DFT results

r2SCAN gives Sr$_3$Pd$_4$H$_{11}$ (#42) a heat of formation of -0.45 eV per atom.
r2SCAN+rVV10 predicts that NaIn5Se4S4 (F-43m) has a heat of formation of -0.74 eV per atom.
r2SCAN gives Pd$_2$Pt$_2$Cu$_5$Au$_{11}$ (#123) a heat of formation of -0.06 eV per atom.
r2SCAN gives NbB$_2$ (#164) a heat of formation of -0.51 eV per atom. In the lab, NbB2 (P6/mmm) shows a formation enthalpy of -180 kJ/mol (give or take 0.016, one of five measurements, from −0.60 to −0.85 eV, at 298 K).
r2SCAN predicts that CoIr$_3$Ga$_4$ (#229) has a heat of formation of -0.37 eV per atom.
r2SCAN gives CoSc$_9$Ga$_2$Ta$_3$Nb$_9$O$_{48}$ (#3) a heat of formation of -3.15 eV per atom.
r2SCAN+rVV10 gives Sb2P3N7 (P-421m) a heat of formation of -0.21 eV per atom.
r2SCAN+U+rVV10 gives Ti5Sn2O12 (P21/m) a heat of formation of -2.81 eV per atom.